Formula; Space group; System; Theory; Remark; Calculated band gap [eV]; expt.
Sr₇Mg₁₆PtP₁₆; Cm; -; PBEsol; -; 0.00; -
Mo₁₅S₁₉; P6₃/m; -; r2SCAN; -; 0.00; -
SmGeO; R-3m; -; DD-r²SCANH; 4f levels left out; 1.42; -
BaGe₂P₂; P4₂mc; -; HSE06; -; 1.25; -
δ-lithium metaaluminate; -; -; HSE06; -; 8.11; -
Cd₃In₂S₆; P3m1; -; an optimally tuned hybrid with spin-orbit coupling; -; 1.82; -
Zr₁₅IrO₃₂; P1; -; HSE06; -; 1.99; -
Sr₁₅CaY₈Ta₈O₄₈; I-4; -; HSE06; -; 5.46; -
Ag2MgSiS4; I-4; -; HSE06; -; 2.92; -
Mg4Ta2O9; P3c1; -; HSE06; -; 5.87; -
Mg₁₆Sn₈Ge₈AsP₃₁; P1; -; r²SCANh; -; 2.34; -
NaIrSe₂; P-3m1; -; QSGW; -; 1.97; -
beta-niobium oxynitride; -; start: r²SCAN; GW (G0W0@r²SCAN); -; 2.55; NbON (P21/c): band gap = 2.1 eV (film)
Mg₇HgCd₁₆S₂₄; Pm; -; r²SCANh; -; 2.75; -
Sc2PdAl; Fm-3m; -; r2SCAN; -; 0.00; -
MgSc₂Si₂O₈; P2₁/c; -; HSE06; -; 6.57; -